{"formula": "B₃GaN₂P₂", "sg": "Pmm2", "xc": "HSE06@PBE", "theoretical E_gap [eV]": 1.2}
{"formula": "metallic silver", "xc": "PBEsol", "K0 [GPa]": 119, "measured": "bulk modulus = 103.6 GPa"}
{"formula": "scandium orthoaluminate", "sg": "C2/m", "case": "-1.6% biaxial strain in the (001) plane", "xc": "PBEsol", "volume [Å^3/atom]": 11, "measured": "unstrained ScAlO3 (Pnma): volume = 9.30 Å³/atom (diffraction)"}
{"formula": "AgAuMg₂Zn₂", "sg": "P6̄m2", "xc": "SevenNet-l3i5 (machine-learned potential)", "Voigt–Reuss–Hill shear modulus [GPa]": 10.35, "Young's modulus E in the Hill approximation [GPa]": 29.49, "single-crystal elastic constant C11 [GPa]": 116.4, "single-crystal elastic constant C12 [GPa]": 94.49, "single-crystal elastic constant C13 [GPa]": 43.41, "single-crystal elastic constant C33 [GPa]": 61.04}
{"formula": "HfSnS4", "sg": "P3m1", "case": "+0.75% shear strain between [1-100] and [11-20]", "xc": "LDA", "theoretical minimum direct energy gap [eV]": 1.617}
{"formula": "S₇SeZn₈", "sg": "P3m1", "case": "at 20 GPa", "xc": "Stillinger-Weber (force field)", "volume [Å^3/atom]": 18}
{"formula": "Ca2SSe", "sg": "P-6m2", "xc": "r2SCAN", "volume [Å^3/atom]": 30}
{"formula": "TaW", "sg": "Cmmm", "case": "-3% uniaxial strain along [100]", "xc": "PBEsol", "unit-cell edge length a [Å]": 3.110, "unit-cell edge length b [Å]": 4.612, "cell length c [Å]": 4.564, "density [g/cm3]": 18.51, "⟨dNN⟩ [Å]": 2.761, "shortest center-to-vertex distance in the W coordination polyhedron [Å]": 2.761}
{"formula": "GeN₂Tl", "sg": "P6₃/mmc", "case": "at 1.5 GPa", "xc": "PET-MAD-S 1.6 (machine-learned potential)", "volume [Å^3/atom]": 16}
{"formula": "CrMn3O8", "sg": "C2/m", "xc": "PBE", "enthalpy of formation [eV atom⁻¹]": -1.8}
{"formula": "Mg6SeSTe4", "sg": "C222", "xc": "PET-MAD-S 1.6+D3(BJ) (machine-learned potential)", "Voigt–Reuss–Hill shear modulus [GPa]": 15.22, "Young's modulus E in the Hill approximation [GPa]": 40.69, "νH": 0.336, "vL (polycrystal) [km s⁻¹]": 4.162, "transverse elastic wave velocity in the polycrystal [km s⁻¹]": 2.067, "Debye characteristic temperature from elastic data [K]": 222.8}
{"formula": "Al₅As₆Ga", "sg": "Pmm2", "case": "+3% biaxial strain in the (001) plane", "xc": "PBE", "theoretical minimum direct energy gap [eV]": 1.018}
{"formula": "ReS₄Ta", "case": "sheet", "xc": "RPBE", "ionisation energy [eV]": 5.5}
{"formula": "SrAl4", "sg": "I4/mmm", "case": "-3% uniaxial strain along [001]", "xc": "PBE", "lowest optical-branch frequency at the BZ center (negative for an imaginary mode) [cm-1]": 36.25}
{"formula": "CaCu5-type Co₅La", "xc": "LDA (VWN)", "theoretical E_gap [eV]": 0.0}
{"formula": "Cr₃Mo₂N₆W", "sg": "Cm", "xc": "SevenNet-l3i5 (machine-learned potential)", "lowest optical-branch frequency at the BZ center (negative for an imaginary mode) [cm-1]": 65.69}
{"formula": "Cd₂Mg₃Se₆Zn", "sg": "P1", "case": "P1 order with 50% unlike pairs", "xc": "SevenNet-0+D3(BJ) (machine-learned potential)", "volume [Å^3/atom]": 26}
{"formula": "AlGa₂InSe₆", "sg": "R3", "xc": "PBE", "remark": "doubtful", "DOS near EF (about ±0.2 eV) [states/eV per atom]": 0.021}
{"formula": "L12 NbRu₃", "case": "-0.8% biaxial strain in the (001) plane", "xc": "PBEsol", "remark": "without LO-TO splitting", "maximum zone-center phonon frequency (no LO-TO splitting) [cm-1]": 216}
{"formula": "Li6Mg5Al", "sg": "P3m1", "xc": "PBEsol", "remark": "doubtful: it includes the strain energy of another functional's geometry", "enthalpy of formation [eV atom⁻¹]": -0.1}
{"formula": "MoO₆W", "case": "sheet", "xc": "r2SCAN", "remark": "doubtful", "ionisation energy [eV]": 8.6}
{"formula": "ScB4N5", "sg": "R3m", "xc": "PBE", "theoretical minimum direct energy gap [eV]": 2.149}
{"formula": "MoReS₂Se₂", "sg": "R3m", "xc": "MACE-MPA-0 (machine-learned potential)", "remark": "doubtful: it includes the strain energy of another functional's geometry", "enthalpy of formation [eV atom⁻¹]": -0.4}
{"formula": "tetragonal silicon(IV) sulfide", "sg": "I4̄2d", "case": "+1.5% biaxial strain in the (001) plane, other dimensions held", "xc": "PET-OMat-S (machine-learned potential)", "lowest optical-branch frequency at the BZ center (negative for an imaginary mode) [cm-1]": 103.6}
{"formula": "WMoS4", "sg": "P-6m2", "case": "+0.75% biaxial strain in the (0001) plane", "xc": "PET-OMat-S+D3(BJ) (machine-learned potential)", "ΔE vs. the undeformed cell [meV atom⁻¹]": 1.639, "average of the two in-plane principal stresses (tension taken as positive) [GPa]": 1.967}
{"formula": "STeZn₂", "sg": "P3m1", "xc": "SevenNet-0 (machine-learned potential)", "K0 [GPa]": 51}
{"formula": "MoPd₆Si₆", "sg": "P6/mmm", "xc": "r²SCAN+rVV10", "DOS near EF (about ±0.4 eV) [states/eV per atom]": 0.378}
{"formula": "CdSe₂Te₂Zn₃", "sg": "Pm", "case": "+2.4% biaxial strain in the (001) plane", "xc": "mBJ", "theoretical E_gap [eV]": 1.8}
{"formula": "BaZrGa6", "sg": "P4/mmm", "xc": "PBEsol", "density [g/cm3]": 6.645, "⟨dNN⟩ [Å]": 2.947, "unit-cell edge length a [Å]": 4.308, "cell length c [Å]": 8.709, "average Ga-site bond length (12 nearest neighbors) [Å]": 3.060}
{"formula": "AgPt₃", "sg": "Pm3̄m", "case": "on the lattice of Pt3Sn", "xc": "PBE", "DOS near EF (about ±0.2 eV) [states/eV per atom]": 0.998, "mean carrier speed at the Fermi energy [10⁵ m/s]": 3.927}
{"formula": "Ag₂PbSi", "sg": "P6₃/mmc", "xc": "PBEsol", "volume [Å^3/atom]": 22}
{"formula": "cubic strontium titanium trioxide", "case": "-1.5% biaxial strain in the (111) plane", "xc": "r2SCAN", "ΔE vs. the undeformed cell [meV atom⁻¹]": 6.789, "average of the two in-plane principal stresses (tension taken as positive) [GPa]": -6.194}